Within r2SCAN+rVV10, CuAsSe (#62) is found to have a mean atomic volume of 21 Å3/atom. When CuAsSe (Pbcn) is measured, the volume is 21.29 Å³/atom (diffraction).
barite-type BaBeF4 was studied in r2SCAN, where its formation energy equals -3.9 eV per atom.
MnMo2O7 (R-3m) was studied in r2SCAN+U (remark: the magnetic order is undecided), where its largest atomic magnetic moment equals 4.21 μ_B, its μ0M equals 0.27 T and its energy gain of the FM state over the most stable alternative spin configuration equals 0.0 meV per magnetic atom.
Within r2SCAN+rVV10, Sc2ZrSe4S (#12) is found to have a magnetic moment per atom of 0.0 Bohr magnetons per atom.
Within DD-r2SCANH with spin-orbit coupling, Cs2KYF6 (#225) is found to have an Eg^dir − Eg (DD-r2SCANH) of 0.00 eV.
Within r2SCAN+U, Tl2CuMnCl6 (#63) is found to have a calculated Eg of 0.0 eV.
LiSi (I41/a) was studied in r2SCAN, where its volumetric mass density equals 1.87 g cm⁻³, its E_compound − E_competing phases equals -1 meV/atom, its atomization energy per atom equals 3.33 eV per atom and its total DOS at the Fermi energy equals 0.01 per eV per atom. As measured, it has a density of 1.852 g/cm³.
Within r2SCAN+rVV10, Tl3PS4 (#36) is found to have a magnetic moment per atom of 0.0 Bohr magnetons per atom.
Within r2SCAN, Zn2B2O5 (#2) is found to have a mean atomic volume of 10 Å3/atom.
Within HSE06, Cs3LaBi2 (Ibam) is found to have a calculated Eg of 1.1 eV.
Within r2SCAN+rVV10, KBa2LaS4 (#65) is found to have a magnetic moment per atom of 0.0 Bohr magnetons per atom.
V2O5 (#5) was studied in r2SCAN, where its volumetric mass density equals 4.18 g cm⁻³, its E_compound − E_competing phases equals 78 meV/atom and its atomization energy per atom equals 5.76 eV per atom. When V2O5 (Pmmn) is measured, the cohesive energy is 5.68 eV per atom (atomization enthalpy at 298 K, from measured heats, thermochemical cycle). When V2O5 (rhombic, Pmmn) is measured, the density is 3.357 g/cm³ (291 K).
MoO2Br2 (#9) was studied in vdW-DF3-opt2, where its volumetric mass density equals 4.29 g cm⁻³ and its E_compound − E_competing phases equals -29 meV/atom.
ThZnAs2 (I4/mcm) was studied in r2SCAN, where its magnetic moment per atom equals 0.0 Bohr magnetons per atom.
Li3B2O4F (#15) was studied in HSE06, where its calculated minimum vertical gap between the valence and conduction bands equals 8.09 eV.
CaNpF6 (#31) was studied in r2SCAN, where its formation energy equals -4.1 eV per atom.